Computed values

Experiment gives ZrS2 (P-3m1) a highest zone-centre phonon of 335 cm⁻¹ (Raman at room temperature). rhombohedral zirconium(IV) sulfide in R-3m was studied in vdW-DF (remark: without LO-TO splitting), where its highest-frequency Γ mode without LO–TO splitting equals 309 cm⁻¹. TiRuCoGa in F-43m (at 2 GPa) was studied in r2SCAN (remark: without LO-TO splitting), where its highest-frequency Γ mode without LO–TO splitting equals 270 cm⁻¹.